Calculated properties

compound	space group	system	method	remark	result	experiment
β-AuSe	-	substitutional Hg on the Au site ($\mathrm{Hg_{Au}}$) (4-fold site), substituted fraction x = 1/16	PBE+D3(BJ)	-	lattice constant a 7.620 Å; lattice constant b 3.780 Å; lattice constant c 6.558 Å; mean distance from the doped site to its 4 nearest neighbours 2.708 Å; change in volume per atom -0.355 %	-
rhombohedral GaAlO$_{3}$	R32, rhombohedral	-	r²SCAN	-	lattice constant a 4.876 Å; lattice constant c 13.21 Å	-
trigonal Ga$_{5}$AlN$_{3}$P$_{3}$	P3m1, trigonal	substitutional Si on the N site ($\mathrm{Si_{N}}$) (next to 3 Al and 1 Ga), substituted fraction x = 1/9	r²SCAN	-	lattice constant a 3.546 Å; lattice constant c 17.56 Å; mean distance from the doped site to its 4 nearest neighbours 2.410 Å; change in volume per atom 3.717 %	-
rhombohedral MgAl$_{2}$O$_{4}$	R3m, rhombohedral	substitutional Sn on the Al site ($\mathrm{Sn_{Al}}$) (4-fold site), substituted fraction x = 1/8	GGA-PBEsol	-	lattice constant a 5.770 Å; lattice constant c 14.46 Å; mean distance from the doped site to its 4 nearest neighbours 2.090 Å; change in volume per atom 5.051 %	-
K3TaO8	I-42m	Na substituting for K (8-fold site), 1 in 6	GGA-PBEsol	-	lattice constant a 6.710 Å; lattice constant c 7.675 Å; mean distance from the doped site to its 8 nearest neighbours 2.691 Å; change in volume per atom -3.146 %	-
rhombohedral Zn$_{3}$S$_{2}$Se	R3, rhombohedral	substitutional In on the Zn site ($\mathrm{In_{Zn}}$) (site 4 of 4), substituted fraction x = 1/12	GGA-PBEsol	-	lattice constant a 6.747 Å; lattice constant c 19.23 Å; mean distance from the doped site to its 4 nearest neighbours 2.645 Å; change in volume per atom 3.835 %	-
tetragonal Zr$_{2}$N	P4$_{2}$/mnm, tetragonal	substitutional Hf on the Zr site ($\mathrm{Hf_{Zr}}$), substituted fraction x = 1/16	r²SCAN	-	lattice constant a 5.409 Å; lattice constant c 3.301 Å; mean distance from the doped site to its 3 nearest neighbours 2.232 Å; change in volume per atom -0.352 %	-
trigonal CdZn$_{5}$S$_{6}$	P3m1, trigonal	-	GGA-PBE	-	lattice constant a 3.900 Å; lattice constant c 19.27 Å	-
rhombohedral In$_{3}$AlS$_{6}$	R3, rhombohedral	substitutional Hg on the In site ($\mathrm{Hg_{In}}$) (site 1 of 3), substituted fraction x = 1/9	r²SCAN	-	lattice constant a 6.449 Å; lattice constant c 17.51 Å; change in volume per atom 0.487 %	-
trigonal Ge$_{2}$PbC$_{3}$	P3m1, trigonal	-	r²SCAN	-	lattice constant a 3.395 Å; lattice constant c 8.665 Å	-
LiNbO3-type LiTaO$_{3}$	-	-	r²SCAN	-	lattice constant a 5.137 Å; lattice constant c 13.80 Å	a = 5.155, c = 13.784 Å (undoped, melt Li/Ta 0.951, powder X-ray diffraction)
AuCdSn$_{2}$	-	(10$\bar{1}$0)-oriented slab, roughly 12 angstroms thick, using the ordered phase's crystallographic axes	GGA-PBEsol	-	lattice constant a 4.497 Å; lattice constant b 5.596 Å; mean distance to the nearest neighbour 2.786 Å; height between the outermost atoms 9.953 Å	-
Sr2TiMnO6	Fm-3m	N substituting for O, 1 in 24	DFT-LDA	not the ground state	lattice constant a 7.598 Å; mean distance from the doped site to its 2 nearest neighbours 1.866 Å; change in volume per atom 0.252 %	-
trigonal Al$_{2}$Cu	P$\bar{3}$m1, trigonal	substitutional Sn on the Al site ($\mathrm{Sn_{Al}}$), substituted fraction x = 1/18	GGA-PBEsol	-	lattice constant a 2.893 Å; lattice constant c 6.139 Å; mean distance from the doped site to its 12 nearest neighbours 2.878 Å; change in volume per atom 2.560 %	-
trigonal WMoN$_{2}$	P3m1, trigonal	-	GGA-PBEsol	-	lattice constant a 2.907 Å; lattice constant c 6.301 Å	-
orthorhombic SrCu$_{2}$O$_{3}$	Pmmn, orthorhombic	substitutional Lu on the Sr site ($\mathrm{Lu_{Sr}}$), substituted fraction x = 1/8	GGA-PBE	-	lattice constant a 3.997 Å; lattice constant b 11.51 Å; lattice constant c 3.516 Å; mean distance from the doped site to its 8 nearest neighbours 2.424 Å; change in volume per atom -1.748 %	-
zinc-blende TaC	-	-	GGA-PBE	-	lattice constant a 4.829 Å	-
Sc3YAl2N6	Pmm2	O substituting for N (site 3 of 6), 16.7% O	r²SCAN	-	lattice constant a 3.095 Å; lattice constant b 4.527 Å; lattice constant c 9.413 Å; mean distance from the doped site to its 6 nearest neighbours 2.250 Å; change in volume per atom -0.612 %	-
β-Sn$_{3}$N$_{4}$	P6$_{3}$/m, hexagonal	-	GGA-PBE	-	lattice constant a 8.940 Å; lattice constant c 3.470 Å	-
InGaP2	P3m1	-	GGA-PBE	-	lattice constant a 4.042 Å; lattice constant c 6.675 Å; density 4.334 g/cm³; mean distance to the nearest neighbour 2.437 Å; shortest distance between two atoms 2.387 Å	-
PbSb2O6-type SrSb2O6	P-31m	-	GGA-PBEsol	-	lattice constant a 5.304 Å; lattice constant c 5.378 Å	a = 5.272, c = 5.366 Å
hexagonal CsNiCl$_{3}$	P6$_{3}$/mmc, hexagonal	substitutional Cu on the Ni site ($\mathrm{Cu_{Ni}}$), x_Cu = 25%	GGA-PBEsol	-	lattice constant a 7.098 Å; lattice constant c 5.885 Å; mean distance from the doped site to its 6 nearest neighbours 2.440 Å; change in volume per atom 0.920 %	-
monoclinic TiSi$_{2}$O$_{6}$	C2, monoclinic	substitutional Ga on the Ti site ($\mathrm{Ga_{Ti}}$), substituted fraction x = 1/4	GGA-PBEsol	-	lattice constant a 9.345 Å; lattice constant b 4.951 Å; lattice constant c 5.662 Å; mean distance from the doped site to its 4 nearest neighbours 1.819 Å; change in volume per atom -0.917 %	-
orthorhombic GeSiO$_{4}$	Cmmm, orthorhombic	-	GGA-PBEsol	-	lattice constant a 6.084 Å; lattice constant b 6.141 Å; lattice constant c 2.795 Å	-